With DFT-r2SCAN, we obtain for magnesium orthovanadate [Cmce, no. 64] a negative of the reaction energy with ice of 0.11 eV per molecule. Calculations on strontium squarate [I-4m2, no. 119] with DFT-r2SCAN yield a net magnetic moment μ of 0.00 μ_B/atom. Calculations on CrB-type strontium monosilicide with DFT-r2SCAN yield a theoretical density of 3.47 g/cm3, an energy above the lowest-energy combination of other phases of -50 meV per atom, a cohesive energy of the solid of 3.78 eV/atom and a density of states at the Fermi energy of 0.28 per eV per atom. In the lab, it shows a density of 3.47 g/cm³ (CrB type (CaSi isotype), single crystal, X-ray density). Calculations on sodium calcium scandium oxide (NaCa2ScO4) [Fmm2, no. 42] with DFT-r2SCAN yield a net magnetic moment μ of 0.00 μ_B/atom. With DFT (LDA), we obtain for iridium hydride (Ir2H) [P-31m, no. 162] an inverse absorption coefficient α⁻¹ at 30.4 nm from time-dependent density functional theory of 14.0 nm, an inverse absorption coefficient α⁻¹ at 58.4 nm from time-dependent density functional theory of 4.1 nm, a TD-DFT reflectivity R at λ = 30.4 nm of 2.22 % and a TD-DFT reflectivity R at λ = 58.4 nm of 30.0 %. Calculations on niobium osmium hydride (Nb2OsH2) [I4/mmm, no. 139] with DFT-r2SCAN yield a net magnetic moment μ of 0.00 μ_B/atom. With DFT-PBE, we obtain for CaZn4Al8 [I4/mmm] an atomic volume of 17.4 Å3/atom. Calculations on hydrogen chloride [P213, no. 198] with r2SCAN+rVV10 yield a net magnetic moment μ of 0.00 μ_B/atom. Calculations on K2Ca3Si3O10 [C2/c] with DFT-r2SCAN yield a formation enthalpy of -3.06 eV/atom. With DFT-PBEsol, we obtain for Rb2PdO2 [Immm] a wavenumber of the strongest IR band of 449 cm⁻¹, an integrated intensity of the strongest infrared band of 1287 km/mol per formula unit, a total IR intensity per unit volume of 21.68 km/mol per Å³, an IR intensity ratio I_max/ΣI of 68 % and a maximum zone-center phonon frequency without the nonanalytic correction of 503 cm⁻¹. With rev-vdW-DF2, we obtain for Pt2Al3 intermetallic [P-3m1, no. 164] a formation enthalpy of -1.00 eV/atom. In experiments on it, the formation enthalpy is -475 kJ/mol, or -0.9846 eV/atom (quoted from the de Boer and Pretorius compilations). Calculations on cesium protactinium oxide (CsPaO3) [Pm-3m, no. 221] with DFT-r2SCAN yield a theoretical density of 7.87 g/cm3 and a cohesive energy of the solid of 6.41 eV/atom. With r2SCAN+rVV10, we obtain for La6InAl [P4/mmm] a theoretical density of 6.49 g/cm3, a cohesive energy of the solid of 4.28 eV/atom and a density of states at the Fermi energy of 1.531 per eV per atom. Calculations on LiCaSb [Pnma] with HSE06+D3 yield a calculated lowest direct bandgap of 0.97 eV, a theoretical density of 4.14 g/cm3 and an energy above the lowest-energy combination of other phases of -117 meV per atom. Calculations on mercury aluminum sulfide (HgAlS2) [C2/m, no. 12] with DFT-r2SCAN yield an electronic contribution to the dielectric constant from r2SCAN of 5.75. With DFT-r2SCAN, we obtain for Bi2SnTe2 [I4/mmm] a formation enthalpy of -0.09 eV/atom. Calculations on B7CdN7 [P-6, no. 174] with r2SCAN+D4 yield an atomic volume of 16.8 Å3/atom. Calculations on silver tetraiodomercurate(II) [I-4, no. 82] (wavelength: 1550) with at 1550 nm, r2SCAN carried to HSE06's gap by Miller's rule yield a highest phase-matchable effective SHG coefficient at 1550 nm of 0.00 pm/V, a NLO FOM d²/n³ (phase-matched, 1550 nm) of 0.00 pm²/V², a Kurtz–Perry effective NLO coefficient dKP at a fundamental wavelength of 1550 nm of 20.00 pm/V and a largest nonlinear optical coefficient d at 1550 nm with all waves polarised in the same direction of 27.32 pm/V. With r2SCAN+D4, we obtain for WC-type zirconium monotelluride a net magnetic moment μ of 0.00 μ_B/atom. With a fit to the RPA's screening (on r2SCAN's bands), we obtain for Ag2ClI [P3m1, no. 156] a range-separation parameter μ of 1.22 Å⁻¹. Calculations on Cl4FHfIn [C2/m, no. 12] with r2SCAN+rVV10 with independent particles and G0W0's gap, where absorption reaches 1 per μm (remark: by direct transitions alone, 0.44 eV above the indirect gap) yield an E(α = 1 μm⁻¹) of 5.28 eV. With r2SCAN, for the best-conducting or the mean polarisation, we obtain for CrB-type RuTh an energy ħω_pl of the lowest plasma resonance (highest-conductivity or mean polarisation) of 13.24 eV. With DFT-PBEsol, we obtain for lanthanum nickel iodide (La2Ni2I) [Ama2, no. 40] a theoretical density of 6.94 g/cm3 and a density of states at the Fermi energy of 0.70 per eV per atom. With r2SCAN with independent particles and r2SCAN's gap, we obtain for CsIn3 [I-4m2] an IPA optical dielectric constant of 36.99 and a polarization anisotropy of the absorption onset of 0.15 eV. Calculations on monoclinic GaInO3 with DFT-HSE06 yield a calculated VBM–CBM gap of 3.45 eV. In the lab, it shows a band gap of 3.3 eV (β-Ga2O3 type, approximate). Calculations on cesium gallium oxide (CsGaO2) [Ima2, no. 46] with DFT-r2SCAN yield a theoretical density of 5.43 g/cm3 and an energy above the lowest-energy combination of other phases of -121 meV per atom. Calculations on Li2O6PbTe [R3, no. 146] with DFT-r2SCAN yield an atomic volume of 10.9 Å3/atom. Calculations on calcium zinc antimonide (CaZnSb2) [P4/nmm, no. 129] with r2SCAN+rVV10 yield a formation enthalpy of -0.61 eV/atom. With DFT-HSE06, we obtain for YZn3N3 [P63/m] an atomic volume of 14.0 Å3/atom. Calculations on Ag2SbTe4Tl3 [C2/m, no. 12] with r2SCAN+rVV10 yield a lowest zone-center optical phonon frequency of 27 cm⁻¹ and a phonon ω_max of 139 cm⁻¹. With r2SCAN+rVV10, we obtain for sodium lithium indium oxide (NaLi4InO4) [C2/m, no. 12] an atomic volume of 9.5 Å3/atom. With DFT-r2SCAN, we obtain for potassium barium magnesium silicide (K3BaMgSi) [P4/nmm, no. 129] an energy above the lowest-energy combination of other phases of 38 meV per atom and a density of states at the Fermi energy of 0.51 per eV per atom.